With HSE06, we obtain for Sr2GaSbO6 [#148] (temperature: 300) a BTE-calculated κ_latt in the direction of easiest heat flow at 300 K (DFT-HSE06) of 2.87 W m-1 K-1, an average isotopically pure lattice thermal conductivity at 300 K (BTE, HSE06) of 2.62 W m-1 K-1, a HSE06-BTE ratio of four-phonon to total scattering for heat-conducting modes at T = 300 K of 21.0 %, a thermal-conductivity-weighted median phonon mean free path at 300 K from HSE06 BTE calculations of 1.9 nm, a 300 K lattice thermal conductivity (LTC) along a from the Peierls–Boltzmann equation using HSE06 of 2.49 W m-1 K-1 and a BTE-calculated LTC along the b axis at 300 K using HSE06 of 2.49 W m-1 K-1. With HSE06, we obtain for 8H-carborundum [#186] a BTE-calculated κ_latt in the direction of easiest heat flow at 300 K (DFT-HSE06) of 432.98 W m-1 K-1. Calculations on Ag2CdSnSeS3 [Pc] (temperature: 300) with HSE06 yield a BTE-calculated κ_latt in the direction of easiest heat flow at 300 K (DFT-HSE06) of 1.15 W m-1 K-1, an average isotopically pure lattice thermal conductivity at 300 K (BTE, HSE06) of 1.07 W m-1 K-1, a HSE06-BTE ratio of four-phonon to total scattering for heat-conducting modes at T = 300 K of 27.0 %, a thermal-conductivity-weighted median phonon mean free path at 300 K from HSE06 BTE calculations of 63.5 nm, a 300 K lattice thermal conductivity (LTC) along a from the Peierls–Boltzmann equation using HSE06 of 1.13 W m-1 K-1 and a BTE-calculated LTC along the b axis at 300 K using HSE06 of 1.04 W m-1 K-1. With HSE06, we obtain for CaBeSe2 [#43] a BTE-calculated κ_latt in the direction of easiest heat flow at 300 K (DFT-HSE06) of 3.65 W m-1 K-1. With HSE06, we obtain for ordered Sr0.25Ca0.75O [#221] (temperature: 300) a BTE-calculated κ_latt in the direction of easiest heat flow at 300 K (DFT-HSE06) of 10.50 W m-1 K-1, an average isotopically pure lattice thermal conductivity at 300 K (BTE, HSE06) of 10.57 W m-1 K-1, a HSE06-BTE ratio of four-phonon to total scattering for heat-conducting modes at T = 300 K of 9.6 %, a thermal-conductivity-weighted median phonon mean free path at 300 K from HSE06 BTE calculations of 59.0 nm, a 300 K lattice thermal conductivity (LTC) along a from the Peierls–Boltzmann equation using HSE06 of 10.50 W m-1 K-1 and a BTE-calculated LTC along the b axis at 300 K using HSE06 of 10.50 W m-1 K-1. Calculations on TiS3 (titanium trisulphide) [#11] (temperature: 300) with HSE06+D3 yield a BTE-calculated κ_latt in the direction of easiest heat flow at 300 K (DFT-HSE06) of 19.46 W m-1 K-1, an average isotopically pure lattice thermal conductivity at 300 K (BTE, HSE06) of 11.11 W m-1 K-1, a HSE06-BTE ratio of four-phonon to total scattering for heat-conducting modes at T = 300 K of 11.1 %, a thermal-conductivity-weighted median phonon mean free path at 300 K from HSE06 BTE calculations of 33.5 nm, a 300 K lattice thermal conductivity (LTC) along a from the Peierls–Boltzmann equation using HSE06 of 11.24 W m-1 K-1 and a BTE-calculated LTC along the b axis at 300 K using HSE06 of 19.46 W m-1 K-1. When it is measured, the thermal conductivity is 3.7 W/(m K) (polycrystal, 95% dense, 325 K, laser flash diffusivity). With HSE06, we obtain for wurtzite BP [P63mc] a BTE-calculated κ_latt in the direction of easiest heat flow at 300 K (DFT-HSE06) of 504.44 W m-1 K-1 and an increase in lattice thermal conductivity on isotopic purification at 300 K (HSE06) of 10.0 %. With HSE06, we obtain for EuF2 [Fm-3m] (temperature: 300) (remark: without scattering by spins) a BTE-calculated κ_latt in the direction of easiest heat flow at 300 K (DFT-HSE06) of 5.02 W m-1 K-1, an average isotopically pure lattice thermal conductivity at 300 K (BTE, HSE06) of 5.03 W m-1 K-1, a 300 K lattice thermal conductivity (LTC) along a from the Peierls–Boltzmann equation using HSE06 of 5.02 W m-1 K-1, a BTE-calculated LTC along the b axis at 300 K using HSE06 of 5.02 W m-1 K-1 and a HSE06 κph(300 K) along the crystallographic c axis from the Peierls–Boltzmann equation of 5.02 W m-1 K-1.